Computed values

Task: estimate the r2SCAN result for HfSn3Se8 [Cmmm] (at 1.5 GPa).
Answer: electronic DOS in a window of about ±0.4 eV centered on the Fermi energy 0.313 states/eV per atom

Task: estimate the PBE result for Y2GaAlN4 [Pmm2] (on the lattice of In2GaAlN4).
Answer: mean nearest-neighbor separation 1.971 Å and mean Y-site bond distance (CN = 5) 2.281 Å

Task: estimate the PBEsol result for GeSi7 [R3] (-4.5% biaxial strain in the (0001) plane, other dimensions held).
Answer: electronic DOS in a window of about ±0.2 eV centered on the Fermi energy 0.172 states/eV per atom and mean in-plane stress σ∥ (positive = tensile) -11.27 GPa

Task: estimate the optB88-vdW result for HgZn3S3Se [P3m1] (+1% uniaxial strain along [1-100]).
Answer: hole effective mass (harmonic mean over directions) 0.362 m_e

Q: What does r2SCAN give for Hg5Se4Te [I-4m2]?
A: The V/N is 30.8 Å^3/atom.

Q: What does PBE give for Zr2CN [R-3m] (+1.5% biaxial strain in the (0001) plane, other dimensions held)?
A: The electronic DOS in a window of about ±0.2 eV centered on the Fermi energy is 0.259 states/eV per atom and the mean Fermi speed is 7.989 10⁵ m/s.

Task: estimate the GFN1-xTB (tight binding) result for TaSi4C3Ge2 [P3m1].
Answer: electronic DOS in a window of about ±0.2 eV centered on the Fermi energy 0.402 states/eV per atom

Q: What does PBE give for ScGaMgO4 [R3m] (remark: doubtful)?
A: The hole effective mass (harmonic mean over directions) is 1.481 m_e.

Q: What does PW91 give for copper?
A: The elastic stiffness coefficient c44 is 75.44 GPa, the νH is 0.342, the vL (polycrystal) is 4.818 km s⁻¹, the polycrystalline transverse sound velocity is 2.362 km s⁻¹ and the elastic-constant Debye temperature TD is 344.7 K.
Measurements on it find a C44 of 75 GPa (cubic, single crystal, 298 K), a Poisson's ratio of 0.34 (fcc, 293 K), a longitudinal speed of sound of 4660 m/s, or 4.66 km/s (sheet, grade M-1, acoustic wave velocities), a transverse speed of sound of 2.325 km/s (polycrystal, 295 K) and a Debye temperature of 315 K (3-layer polytype, calorimetric, fitted where Cm = half of 3R).

Q: What does PBEsol give for CaMgS2 [R-3m]?
A: The V/N is 19.8 Å^3/atom.

Q: What does SCC-DFTB (tight binding) give for open-framework silicon (Si24) [Cmcm] (-2.25% biaxial strain in the (001) plane, other dimensions held)?
A: The strain energy per atom is 16.41 meV atom⁻¹ and the mean in-plane stress σ∥ (positive = tensile) is -5.559 GPa.

Q: What does HSE06@PBE give for orthorhombic ZnSiN2 [Pna21] (+3% uniaxial strain along [010])?
A: The calculated Eg is 4.44 eV.

Q: What does PBE+U give for Tl2Ti7Cr2O19 [C2/m]?
A: The V/N is 12.6 Å^3/atom.

Q: What does PBE give for LaYScAlO6 [R3] (+2.4% biaxial strain in the (10-10) plane, other dimensions held)?
A: The strain energy per atom is 13.30 meV atom⁻¹ and the mean in-plane stress σ∥ (positive = tensile) is 7.289 GPa.

Q: What does PBE give for CaVPt [Pbcm]?
A: The formation energy is -0.37 eV/atom.

Q: What does SevenNet-l3i5 (machine-learned potential) give for BAl3P2As2 [Pmm2]?
A: The frequency of the lowest Γ-point optical mode (negative values denote imaginary frequencies) is 91.47 cm⁻¹.

Q: What does LDA give for Fe5Pt3Ni2 [P2/m]?
A: The calculated Eg is 0.00 eV.

Q: What does LDA give for HfZr4CN4 [R-3m]?
A: The a is 3.212 Å, the lattice parameter c is 39.35 Å, the density ρ is 8.664 g/cm^3, the mean nearest-neighbor separation is 2.257 Å, the d_min(Zr–first shell) is 2.258 Å and the maximum first-shell Zr–neighbour separation r_max is 2.300 Å.

Task: estimate the PBEsol result for CuZnPb2O6 [R3].
Answer: formation energy -0.89 eV/atom

Q: What does PBE give for sodium chloride?
A: The calculated Eg is 5.20 eV.
In the lab, NaCl (Fm-3m) shows a band gap of 9.0 eV (approximate, optical absorption).

Q: What does PBE+D3(BJ) give for WMoS2Se2 [P3m1] (-1.5% biaxial strain in the (0001) plane)?
A: The static relative permittivity is 13.3.

Task: estimate the HSE06@PBE result for Y2C2N4O [C2/c] (-0.5% biaxial strain in the (001) plane).
Answer: calculated Eg 4.82 eV

Task: estimate the GFN1-xTB (tight binding) result for HfTi3O8 [C2/m] (+3.6% shear strain between [001] and [010]) (remark: doubtful).
Answer: effective mass of electrons 1.30 m_e

Q: What does PBEsol give for TiTaNbN3 [Pmm2] (-2% uniaxial strain along [001])?
A: The a is 2.932 Å, the b-axis lattice constant is 8.429 Å, the lattice parameter c is 4.943 Å, the density ρ is 9.890 g/cm^3, the mean nearest-neighbor separation is 2.166 Å and the d_min(Ta–first shell) is 2.159 Å.